Simulation summary

ZnMg4O5 in Immm, (001) face, 7.5 Å thick layer by MACE-MPA-0 (machine-learned potential) -> surface energy 2.06 J/m²
1T-HfSe2 in P-3m1, ultrathin sheet, 3 monolayers by rev-vdW-DF2 -> electron affinity 5.27 eV
TaHfCN in P1, Mo_Hf (site 2 of 3), 1-in-6 replacement by GGA-PBE (remark: doubtful: it includes the strain energy of another functional's geometry) -> substitution energy 2.16 eV
B2 AlIr, (110) face, 6.3 Å thick layer by GGA-PBE -> density of states within about 0.2 eV of the Fermi level 0.518 states/eV per atom
zinc-blende SiGe in F-43m, (110) surface, 15.7 Å film, hydrogen-capped by rSCAN -> ionization potential 4.62 eV
In5Ta3 in Im-3m by GGA-PBEsol -> density 11.82 g/cm³, mean distance to the nearest neighbour 2.943 Å, lattice constant a 6.796 Å, mean distance from Ta to its 8 nearest neighbours 2.943 Å, mean distance from In to its 8 nearest neighbours 2.943 Å
anatase HfO2, (100) face, 6.0 Å thick layer by GGA-PBEsol -> electron affinity 2.52 eV [measured: HfO2 (phase not stated): electron affinity 2.7 eV]
α-Ga2O3, (0001) face, 6.7 Å thick layer by SevenNet-l3i5 (machine-learned potential) -> surface energy 0.77 J/m²
NiAs-type CrTe in P63/mmc, (10-10) surface, 10.5 Å film by revPBE -> work function 4.29 eV
pyrite-type OsS2 in Pa-3, (001) surface, 5.7 Å film by GGA-PBE -> ionization potential 4.92 eV
ilmenite-type MgGeO3, (0001) face, 18.6 Å thick layer by GGA-PBE -> calculated band gap 3.62 eV [measured: bulk MgGeO3 (Pbca): optical gap 5.68 eV (polycrystal, 295 K, diffuse reflectance)]
Co2ZrSi2 in I4/mmm, (100) surface, 5.6 Å film by GGA-PBEsol -> mean distance to the nearest neighbour 2.316 Å, distance between the film's outermost nuclei 3.967 Å, shortest distance between two atoms 2.164 Å
AlGa3N3P in Cm, (010) face, 6.7 Å thick layer by r²SCAN -> calculated band gap 2.03 eV
CSi2 in P3m1, (11-20) face, 6.4 Å thick layer by LDA -> ionization potential 5.05 eV
MnRb2Te2 in C2/c, neutral H_i, 30-atom simulation cell by GGA-PBEsol -> net spin moment of the cell 29 μB
PdCo2 in Immm, (100) face, 3.9 Å thick layer by GGA-PBEsol -> density of states within about 0.2 eV of the Fermi level 1.187 states/eV per atom, spin polarisation near the Fermi level -71.59 %, largest spin moment on one atom 1.979 μB
Cd2SSe in R-3m, neutral Vac_Se, 28-atom simulation cell by vdW-DF2 -> density of states within about 0.4 eV of the Fermi level 0.118 states/eV per atom
GaAuSc2Te5 in P3m1, neutral Au_i, 36-atom simulation cell by rev-vdW-DF2 -> density of states within about 0.4 eV of the Fermi level 0.342 states/eV per atom
Al2In3P4Sb in Cm, (010) face, 4.1 Å thick layer by SCAN -> ionization potential 5.71 eV
TiSi2O6 in C222 by GGA-PBE -> energy of formation -2.86 eV per atom
HfAlN2F in P-6m2, (11-20) face, 11.6 Å thick layer by GGA-PBE -> electron affinity 3.46 eV
cubic FeVSb by GGA-PBEsol -> volume 15.7 Å³ per atom
r-BN in R3m, ultrathin sheet, 5 monolayers by LDA (VWN) -> calculated band gap 3.72 eV [measured: BN (R3m): optical gap 6.15 eV (film, 1 layer, 4 K, deep-UV reflectance contrast)]
MnP-type IrSi in Pnma, (100) surface, 8.3 Å film by GGA-PBEsol -> density of states within about 0.2 eV of the Fermi level 0.616 states/eV per atom
K4Li2AsP in Amm2 by GGA-PBE -> bulk modulus 17 GPa
PtBa2H6 in Cmce, (110) face, 8.2 Å thick layer by GGA-PBEsol -> distance between the film's outermost nuclei 7.271 Å, shortest distance between two atoms 1.656 Å
FeSb2 in Pnnm by LDA (remark: doubtful) -> density of states within about 0.2 eV of the Fermi level 0.509 states/eV per atom
Al3Cu2 in P-3m1, (0001) face, 10.0 Å thick layer by SevenNet-l3i5 (machine-learned potential) -> surface energy 1.24 J/m²
Al2GaN3 in P3m1, Sn_Ga, 1-in-4 replacement by LDA (remark: doubtful: it includes the strain energy of another functional's geometry) -> substitution energy 3.16 eV
PdPt3GeSi3 in Pm, Al_Si (next to 2 Pd, 4 Pt and 2 Si), 16.7% Al doping by LAK -> density of states within about 0.4 eV of the Fermi level 0.227 states/eV per atom
Zr2CSn MAX phase by r²SCAN -> density of states within about 0.4 eV of the Fermi level 0.336 states/eV per atom
Ni2PdFe in I4/mmm by MACE-MPA-0 (machine-learned potential) -> shear modulus (Hill average) 79.77 GPa, Young's modulus (Hill average) 209.2 GPa, elastic constant C11 237.7 GPa, elastic constant C12 151.4 GPa, elastic constant C13 155.2 GPa, elastic constant C33 268.6 GPa